Compound; Symmetry; Method; Volume per atom [Å^3/atom]; experiment
ErClF2; P42/mnm; r2SCAN meta-GGA; 20.7; -
TlMo6S8; R-3; r2SCAN meta-GGA; 19.6; -
AcCoO3; Pm-3m; r²SCAN+U; 12.1; -
RhIr2Pt2; I4/mmm; r2SCAN meta-GGA; 14.6; -
CaLaNi4; F-43m; r2SCAN meta-GGA; 15.6; -
BiSBr; Pnma; r²SCAN+rVV10; 29.1; volume = 26.00 Å³/atom (diffraction)
YGaF6; R-3; r²SCAN+rVV10; 13.6; -
MgZnSnO4; Imma; r2SCAN meta-GGA; 11.5; -